{"compound": "trigonal WNb2S3Se3", "space_group": "P3m1", "method": "DFT (LDA)", "remark": "doubtful: it includes the strain energy of another functional's geometry", "E_form [eV per atom]": -0.86}
{"compound": "CdSnSeTe", "space_group": "I-4m2", "system": "on the lattice of SnPbSeTe", "method": "DFT-PBEsol", "mean NN distance [Å]": 2.998, "⟨dNN⟩ (Cd site, 6-fold coordination) [Å]": 3.107}
{"compound": "tetragonal CaCu6As2", "space_group": "P4/mmm", "system": "+2.25% shear, axes [110] and [001]", "method": "SCAN+rVV10", "density of states N(E) averaged over approximately EF ± 0.2 eV [states/eV per atom]": 0.305}
{"compound": "Zr4C2SbS", "space_group": "P-6m2", "method": "WC", "theoretical energy gap [eV]": 0.00}
{"compound": "MoB", "space_group": "I41/amd", "method": "PBEsol+DMFT", "highest long-lived on-site d-electron moment in the paramagnetic (PM) phase [μB]": 0.000, "maximum instantaneous local moment of a d shell [μB]": 1.716, "QP mass enhancement": 1.082}
{"compound": "orthorhombic MnRu3", "space_group": "Pmmn", "system": "(001)-plane biaxial strain: +1.2%", "method": "DFT-r2SCAN", "mean atomic volume [Å³ per atom]": 13.0}
{"compound": "tetragonal In4GaSb5", "space_group": "I-4", "method": "HISS", "mean atomic volume [Å³ per atom]": 33.1}
{"compound": "orthorhombic Ag3TeSe4", "space_group": "Cmmm", "system": "ε_[001] = -1%, uniaxial", "method": "DFT-r2SCAN", "length of lattice vector a [Å]": 7.976, "cell parameter along the b axis [Å]": 7.850, "cell length c [Å]": 5.619, "crystallographic density Dx [g/cm^3]": 7.242, "mean NN distance [Å]": 2.797, "shortest bond length from Te to its first coordination sphere [Å]": 2.798}
{"compound": "Ta2HfSiC4", "space_group": "P3m1", "method": "N12-SX", "theoretical energy gap [eV]": 0.00}
{"compound": "cubic Ti3PtO", "space_group": "Pm-3m", "method": "PBEsol+DMFT", "highest long-lived on-site d-electron moment in the paramagnetic (PM) phase [μB]": 0.249, "maximum instantaneous local moment of a d shell [μB]": 1.602, "QP mass enhancement": 1.335}
{"compound": "tetragonal Au3CuS2", "space_group": "I41/amd", "method": "DFT-r2SCAN", "crystallographic density Dx [g/cm^3]": 9.870, "mean NN distance [Å]": 2.275, "length of lattice vector a [Å]": 9.079, "cell length c [Å]": 11.73, "mean radius of the first coordination shell around the gold site [Å]": 2.629}
{"compound": "trigonal BaHg2P2", "space_group": "P-3m1", "method": "DFT-PBEsol", "B0 [GPa]": 58}
{"compound": "tetragonal TaNb2Mn3", "space_group": "P4/mmm", "method": "DFT-r2SCAN", "length of lattice vector a [Å]": 3.049, "cell length c [Å]": 9.150, "crystallographic density Dx [g/cm^3]": 10.38, "mean NN distance [Å]": 2.640}
{"compound": "ZnAt2", "space_group": "I-42d", "method": "DFT-PBEsol", "mh* (harmonic average over directions) [m0]": 0.378, "Hill-averaged shear modulus GH [GPa]": 6.62, "Young's modulus (Voigt–Reuss–Hill average) [GPa]": 16.39, "C11 [GPa]": 15.84, "C12 [GPa]": 3.53}
{"compound": "Sn3Ge2Si7", "space_group": "Cm", "system": "+1.2% uniaxial strain along [001]", "method": "PET-OMat-S (machine-learned potential)", "energy relative to the unstrained structure [meV per atom]": 0.736, "longitudinal stress in uniaxial tension (+) or compression (−) [GPa]": 0.856}
{"compound": "rhombohedral Ta2Co3Ag2", "space_group": "R3m", "method": "DFT-r2SCAN", "E_form [eV per atom]": 0.37}
{"compound": "Pt6Ag2Zn", "space_group": "Fmmm", "system": "+1.2% biaxial strain in the (001) plane", "method": "PET-OMAD-S (machine-learned potential)", "energy relative to the unstrained structure [meV per atom]": 3.290, "average in-plane stress (tensile positive) [GPa]": 2.767}
{"compound": "Nb2MoS6", "system": "2D form", "method": "DFT-r2SCAN", "mean NN distance [Å]": 2.433, "thickness d from the bottommost to the topmost atom [Å]": 3.083, "length of lattice vector a [Å]": 5.721, "⟨dNN⟩ (Nb site, 6-fold coordination) [Å]": 2.467}
{"compound": "tetragonal AgIn4AlSe8", "space_group": "P-42m", "method": "MS2", "E_form [eV per atom]": -0.56}
{"compound": "tetragonal Mn4CoPd15", "space_group": "P4/mmm", "method": "SOGGA", "total magnetic moment per atom [μ_B/atom]": 1.07}
{"compound": "monoclinic Ag2VPO6", "space_group": "C2/m", "method": "DFT-PBEsol", "E_form [eV per atom]": -1.69}
{"compound": "tetragonal BaLaAlO4", "space_group": "I4mm", "method": "DFT-PBEsol", "E_form [eV per atom]": -3.20}
{"compound": "hexagonal GdCuO2", "space_group": "P63/mmc", "method": "DFT-PBEsol", "mean atomic volume [Å³ per atom]": 15.7}
{"compound": "tetragonal GeS2 (germanium(IV) sulfide)", "space_group": "I-42d", "method": "PBEsol+D3(BJ)", "remark": "doubtful: it relaxed to a cell whose proportions differ from the given one's by over 8%", "mean atomic volume [Å³ per atom]": 21.5, "observed": "volume 22.88 Å³/atom (diffraction)"}
{"compound": "rhombohedral InGaMgSe4", "space_group": "R3m", "method": "DFT-PBEsol", "remark": "without LO-TO splitting", "maximum zone-center phonon frequency (no LO-TO splitting) [cm-1]": 319}
{"compound": "triclinic CoRh3Bi4P4", "space_group": "P1", "system": "(100)-plane biaxial strain: -1%", "method": "DFT-PBEsol", "remark": "doubtful: the average over energy may be far from the value at the Fermi level itself, and can even change the other way", "density of states N(E) averaged over approximately EF ± 0.4 eV [states/eV per atom]": 0.241}
{"compound": "Ni2MnSb", "space_group": "Pm-3m", "method": "PET-OMat-S (machine-learned potential)", "B0 [GPa]": 121}
{"compound": "rhombohedral BaBi2ZrO6", "space_group": "R3", "method": "MACE-MPA-0+D3(BJ) (machine-learned potential)", "C44 [GPa]": 27.93, "Poisson's ratio (Voigt–Reuss–Hill average)": 0.418, "longitudinal wave velocity of the polycrystalline aggregate [km s⁻¹]": 4.024, "transverse sound velocity vt of the polycrystalline aggregate [km s⁻¹]": 1.513, "Debye temperature derived from elastic moduli [K]": 200.0}
{"compound": "rhombohedral Zn3Al2O6", "space_group": "R3m", "method": "DFT-PBEsol", "B0 [GPa]": 177}
{"compound": "tetragonal CeNi2P2", "space_group": "I4/mmm", "system": "(100)-plane biaxial strain: +0.8%", "method": "DFT-r2SCAN", "energy relative to the unstrained structure [meV per atom]": 1.554, "average in-plane stress (tensile positive) [GPa]": 2.131}
{"compound": "monoclinic Ta2O5 (tantalum(V) oxide)", "space_group": "C2/m", "system": "+1.5% shear, axes [001] and [010]", "method": "PET-OMat-S (machine-learned potential)", "energy relative to the unstrained structure [meV per atom]": 0.266, "tangential stress [GPa]": 0.331}
{"compound": "tetragonal Ge5SSe3Te", "space_group": "I4mm", "method": "DFT-PBEsol", "mean atomic volume [Å³ per atom]": 22.3}